DFT results

Q: What does PBEsol give for Al2TeSSe (Cc)?
A: The longitudinal acoustic velocity (polycrystalline average) is 3.532 km/s, the shear sound speed (polycrystalline) is 2.065 km/s and the θ$_D$ from the mean sound velocity is 224.8 K.

Task: estimate the N12 result for GaN$_6$Sc$_3$Y$_2$ (C2/m).
Answer: Hill-averaged shear modulus G$_H$ 124.6 GPa, Hill-averaged Young's modulus 306.2 GPa and Poisson's ratio (Voigt–Reuss–Hill average) 0.229

Q: What does MACE-MPA-0 (machine-learned potential) give for the (010) surface of Sc2S2Te (Immm) (5.1 Å film)?
A: The γ$_{surf}$ is 0.3 J m⁻².

Task: estimate the PBEsol result for a neutral S-on-Se antisite in Pb3SnS3Se (R3m) (32-atom cell).
Answer: calculated E$_{gap}$ (HOMO-LUMO) 0.078 eV

Q: What does r2SCAN give for manganese incorporated on the tin sublattice (next to 2 Ge and 2 Sn) in Ge$_3$Sn$_2$ (C2) (1 out of 12)?
A: The lattice constant a is 13.35 Å, the length of lattice vector b is 6.017 Å, the lattice parameter c is 9.479 Å, the avg. dopant–NN distance (4 neighbors) is 2.604 Å and the ΔV/V (per-atom volumes) is -1.081 %.

Task: estimate the SCAN result for Ga$_2$MgSe$_3$Te (C2).
Answer: conduction-band effective mass 0.22 m₀

Q: What does PBEsol give for a neutral missing phosphorus atom (site 1 of 2) in Al$_4$AsNP$_2$ (Pmm2) (32-site supercell) (remark: doubtful: the moment doesn't fit the electron count, so bands are partly filled on this k-mesh)?
A: The M$_{tot}$ per cell is 0.563 μ_B and the highest spin moment of any atom is 0.032 μ_B.

Task: estimate the LDA result for a neutral Ag vacancy in RbKAgP (P21/m) (32-atom cell, from the pure elements) (remark: doubtful: it includes the strain energy of another functional's geometry).
Answer: formation enthalpy 1.5 eV

Q: What does r2SCAN give for the neutral boron interstitial in P$_2$Ru$_2$Sr (I4/mmm) (25-site supercell)?
A: The density of states within about 0.4 eV of the Fermi energy is 0.325 states/eV per atom.

Q: What does PET-OMat-S (machine-learned potential) give for Hf5Sn3B4N4 (Cm)?
A: The atomic volume is 15 Å³/atom.

Task: estimate the mBEEF result for the (100) surface of In2Ga2S3Se3 (C2) (4.8 Å film).
Answer: electron affinity 5.2 eV

Q: What does PBEsol give for a neutral O vacancy (4-fold site) in CaCr2HfO6 (R3) (40-atom cell)?
A: The M$_{tot}$ per cell is 0.000 μ_B and the highest spin moment of any atom is 2.587 μ_B.

Task: estimate the optPBE-vdW result for AlPb$_2$Ti$_5$(100) surface (I4/mcm) (thickness t = 10.6 Å).
Answer: E$_{vac}$ − E$_F$ 4.4 eV

Q: What does LDA give for Ag$_2$CdS$_4$Si(100) surface (I-42m) (thickness t = 13.8 Å)?
A: The calculated min. direct gap is 0.781 eV.
Measurements on bulk Ag2CdS4Si (Pmn21) find a band gap of 2.56 eV (powder, diffuse reflectance).

Q: What does HISS give for MgPtSc(001) surface (Pnma) (thickness t = 4.1 Å)?
A: The calculated E$_g$ is 0.0 eV.

Q: What does TASK give for Fe$_4$MnNiPd$_2$ (P4/mmm)?
A: The magnetization M is 2.2 μB per atom.